Computed values

MACE-MPA-0 (machine-learned potential) gives Ba2PbHfO6 [P4/mmm] a shear modulus (Hill average) of 73.10 GPa, a Young's modulus (Hill average) of 185.1 GPa, an elastic constant C11 of 228.7 GPa, an elastic constant C12 of 89.54 GPa, an elastic constant C13 of 75.45 GPa and an elastic constant C33 of 249.3 GPa.

PET-OMAD-S+D3(BJ) (machine-learned potential) gives ScB4Al3N8 [Pm] a shear modulus (Hill average) of 105.2 GPa, a Young's modulus (Hill average) of 273.5 GPa, a Poisson's ratio (Hill average) of 0.300, a longitudinal speed of sound in a polycrystal of 10.40 km/s, a transverse speed of sound in a polycrystal of 5.552 km/s and an elastic Debye temperature of 902.8 K.

SevenNet-l3i5 (machine-learned potential) predicts that CrFeB2 [I41md] has a shear modulus (Hill average) of 116.9 GPa, a Young's modulus (Hill average) of 304.5 GPa, an elastic constant C11 of 364.9 GPa, an elastic constant C12 of 231.7 GPa, an elastic constant C13 of 189.5 GPa and an elastic constant C33 of 360.1 GPa.

SevenNet-0 (machine-learned potential) gives KBa4P3O [I4/mcm] a shear modulus (Hill average) of 13.20 GPa, a Young's modulus (Hill average) of 34.24 GPa, an elastic constant C11 of 54.57 GPa, an elastic constant C12 of 16.50 GPa, an elastic constant C13 of 15.51 GPa and an elastic constant C33 of 49.28 GPa.

DFT-PBEsol predicts that orthorhombic In3PAs2 [#36] has a shear modulus (Hill average) of 27.21 GPa, a Young's modulus (Hill average) of 70.66 GPa, a Poisson's ratio (Hill average) of 0.298, a Vickers hardness (empirical estimate) of 4.109 GPa, a longitudinal speed of sound in a polycrystal of 4.209 km/s and a transverse speed of sound in a polycrystal of 2.257 km/s.

PET-OMat-S (machine-learned potential) gives tetragonal La2VAlO6 [#123] a shear modulus (Hill average) of 88.99 GPa, a Young's modulus (Hill average) of 228.0 GPa, an elastic constant C11 of 305.8 GPa, an elastic constant C12 of 115.8 GPa, an elastic constant C13 of 111.2 GPa and an elastic constant C33 of 276.3 GPa.

PET-OMat-S (machine-learned potential) gives rhombohedral CuGaAl [#166] a shear modulus (Hill average) of 28.19 GPa, a Young's modulus (Hill average) of 76.10 GPa, an elastic constant C11 of 131.7 GPa, an elastic constant C12 of 63.83 GPa, an elastic constant C13 of 59.53 GPa and an elastic constant C33 of 130.6 GPa.

MACE-MPA-0 (machine-learned potential) gives BaAl2TiO6 [P21/m] a shear modulus (Hill average) of 33.53 GPa and a Young's modulus (Hill average) of 81.61 GPa.

DFT-PBEsol predicts that lambda-MnO2 (remark: not the ground state) has a shear modulus (Hill average) of 69.45 GPa, a Young's modulus (Hill average) of 172.3 GPa, an elastic constant C11 of 175.2 GPa, an elastic constant C12 of 78.34 GPa, an elastic constant C44 of 88.43 GPa and a largest spin moment on one atom of 2.812 μB. In the lab, MnO2 (rutile, P42/mnm) shows an ordered moment of 2.34 μB (for Mn, neutron scattering).

PET-OMAD-S (machine-learned potential) gives cubic IrSn2 [#225] a shear modulus (Hill average) of 34.76 GPa, a Young's modulus (Hill average) of 95.08 GPa, an elastic constant C11 of 173.7 GPa, an elastic constant C12 of 92.58 GPa and an elastic constant C44 of 31.35 GPa.

DFT-PBE predicts that cubic ordered Sn0.375Si0.125Ge0.5 [#215] has a shear modulus (Hill average) of 33.16 GPa, a Young's modulus (Hill average) of 81.62 GPa, an elastic constant C11 of 83.13 GPa, an elastic constant C12 of 34.24 GPa and an elastic constant C44 of 40.66 GPa.

PET-OMat-S (machine-learned potential) gives monoclinic CoCu [#12] a shear modulus (Hill average) of 67.10 GPa, a Young's modulus (Hill average) of 177.3 GPa, a Poisson's ratio (Hill average) of 0.321, a longitudinal speed of sound in a polycrystal of 5.334 km/s, a transverse speed of sound in a polycrystal of 2.737 km/s and an elastic Debye temperature of 406.1 K.